{"compound": "α-anhydrous magnesium chloride", "system": "+1.2% biaxial strain in the (0001) plane", "lab value": "unstrained MgCl2 (R-3m): volume 21.88 Å³/atom (diffraction)", "method": "PBE+D2", "atomic volume [Å³ per atom]": 23.2}
{"compound": "Ca2BiTaO6", "space_group": "Pmm2", "method": "DFT-PBEsol", "remark": "doubtful", "me* [mₑ]": 2.39}
{"compound": "Y3Sc2AlN6", "space_group": "Cm", "system": "+1.6% biaxial strain in the (100) plane", "method": "MACE-MPA-0 (machine-learned potential)", "strain energy [meV per atom]": 6.888, "mean in-plane stress σ∥ (positive = tensile) [GPa]": 4.933}
{"compound": "SnCuLu", "space_group": "P6_3mc", "system": "+1.6% biaxial strain in the (10-10) plane, other dimensions held", "method": "DFT-PBE", "N(E) within ~0.2 eV of EF [states/eV per atom]": 0.153}
{"compound": "InScN2", "space_group": "R-3m", "system": "+2.4% biaxial strain in the (0001) plane", "method": "DFT-HSE06", "calculated band gap [eV]": 3.06}
{"compound": "Cd2RbAsSe", "space_group": "I-4m2", "method": "DFT-PBEsol", "a-axis lattice constant [Å]": 4.674, "c-axis length [Å]": 15.05, "calculated density [g/cm^3]": 4.690, "mean nearest-neighbour distance [Å]": 2.731}
{"compound": "MnVNb", "space_group": "Imma", "method": "DFT-PBE", "atomic volume [Å³ per atom]": 14.3}
{"compound": "rutile NiF2", "space_group": "P42/mnm", "method": "PBE+U", "remark": "not the ground state", "net spin moment [Bohr magnetons per atom]": 0.67}
{"compound": "B6N5Sb", "space_group": "R32", "method": "DFT (LDA)", "harmonic average of the effective mass of holes over crystal directions [mₑ]": 0.330}
{"compound": "MoW7", "space_group": "P-4m2", "method": "PET-OMAD-S (machine-learned potential)", "atomic volume [Å³ per atom]": 15.9}
{"compound": "β-manganese(II) pyrovanadate", "space_group": "C2/m", "lab value": "volume 12.85 Å³/atom (diffraction)", "method": "MACE-MPA-0 (machine-learned potential)", "atomic volume [Å³ per atom]": 13.5}
{"compound": "ZrSnO3", "space_group": "R3m", "system": "-0.5% biaxial strain in the (0001) plane", "method": "DFT-PBEsol", "strain energy [meV per atom]": 0.692, "mean in-plane stress σ∥ (positive = tensile) [GPa]": -1.341}
{"compound": "NbTaLi2O6", "space_group": "R-3", "method": "rSCAN", "remark": "doubtful: it includes the strain energy of another functional's geometry", "E_f [eV atom⁻¹]": -2.91}
{"compound": "AlGaIn2N4", "space_group": "P3m1", "method": "DFT-PBEsol", "me* [mₑ]": 0.09}
{"compound": "Pt6FeMn", "space_group": "P4/mmm", "method": "SevenNet-l3i5 (machine-learned potential)", "bulk modulus B0 [GPa]": 211}
{"compound": "W2MoO9", "space_group": "Cmmm", "system": "-1% uniaxial strain along [010]", "method": "DFT-PBEsol", "calculated direct band gap [eV]": 1.001}
{"compound": "ZnMgO2", "space_group": "Pmn2_1", "system": "at 10 GPa", "method": "DFT-PBEsol", "a-axis lattice constant [Å]": 3.215, "b lattice parameter [Å]": 5.491, "c-axis length [Å]": 5.032, "calculated density [g/cm^3]": 4.550, "mean nearest-neighbour distance [Å]": 1.926, "shortest center-to-vertex distance in the Zn coordination polyhedron [Å]": 1.934}
{"compound": "AlIn3P2As2", "space_group": "Pmm2", "system": "+3% biaxial strain in the (001) plane", "method": "PET-OMat-S (machine-learned potential)", "atomic volume [Å³ per atom]": 27.1}
{"compound": "Ag3Pd", "space_group": "I4/mmm", "system": "+3% uniaxial strain along [001]", "method": "PET-OMat-S (machine-learned potential)", "atomic volume [Å³ per atom]": 17.2}
{"compound": "AlScN2", "space_group": "I4_1/amd", "method": "PET-OMAD-S (machine-learned potential)", "atomic volume [Å³ per atom]": 9.9}
{"compound": "K2SeBr6 (potassium hexabromoselenate(IV))", "space_group": "Fm-3m", "system": "+0.5% uniaxial strain along [110]", "method": "DFT (LDA)", "remark": "doubtful", "harmonic average of the effective mass of holes over crystal directions [mₑ]": 0.880}
{"compound": "BaTeSe", "space_group": "Fmmm", "system": "+1% biaxial strain in the (010) plane", "method": "vdW-DF", "calculated band gap [eV]": 0.48}
{"compound": "Bi5Sb3Se12", "space_group": "Pm", "system": "+3.6% shear strain between [100] and [010]", "method": "PBE+D3(BJ)", "remark": "doubtful: the k-points may have missed a band edge, or a crossing of bands", "me* [mₑ]": 0.60}
{"compound": "PAs", "space_group": "R3m", "method": "DFT-r2SCAN", "N(E) within ~0.2 eV of EF [states/eV per atom]": 0.090}